Calculations on WRu3Si4 (#146) with SevenNet-l3i5 (machine-learned potential) yield a lowest optical phonon at the zone centre (negative if imaginary) of 104.5 cm⁻¹. Calculations on BaInAu2Zn2 (#12) with r²SCAN yield a density of states within about 0.4 eV of the Fermi level of 0.408 states/eV per atom and a highest zone-centre vibration of the computed cell of 175.8 cm⁻¹. With PET-OMAD-S (machine-learned potential), we obtain for Cd2STe (#31) (pressure: 1.5 GPa) a lowest optical phonon at the zone centre (negative if imaginary) of 26.99 cm⁻¹. Calculations on PbHg2S3 (#9) (at the lattice parameters of CdHg2S3) with LDA (remark: doubtful: a control may not isolate what it is meant to, or may not be quite as described) yield a calculated smallest direct gap of 1.533 eV. Calculations on K4Li4SeS3 (#107) with PET-OMAD-S (machine-learned potential) yield a bulk modulus of 28 GPa. Calculations on LaCO3F (#189) (shear strain of +1.2% between the [0001] and [11-20] directions) with OFR2 yield an energy relative to the unstrained cell of 0.228 meV/atom and a shear stress of 0.466 GPa. With r2SCAN+rVV10, we obtain for HfAuZnIn (#216) a formation energy of -0.22 eV/atom. With PET-OMat-S (machine-learned potential), we obtain for La6BiPSe4 (#12) a formation energy of -1.77 eV/atom. With PBEsol, we obtain for KSrRhF6 (#149) a shear modulus (Hill average) of 19.07 GPa, a Young's modulus (Hill average) of 51.26 GPa, an elastic constant C11 of 82.79 GPa, an elastic constant C12 of 51.86 GPa and an elastic constant C13 of 45.10 GPa. With optPBE-vdW, we obtain for CaIrCoSi2 (#119) a formation energy of -0.75 eV/atom. Calculations on KNaZrCl6 (#82) with GW (G0W0@PBE) yield a calculated band gap of 6.25 eV. With HSE12s+SOC, we obtain for ruthenium aluminide (#141) a calculated band gap of 0.00 eV. In the lab, RuAl (Pm-3m) shows a band gap of 0 eV (metallic, no gap).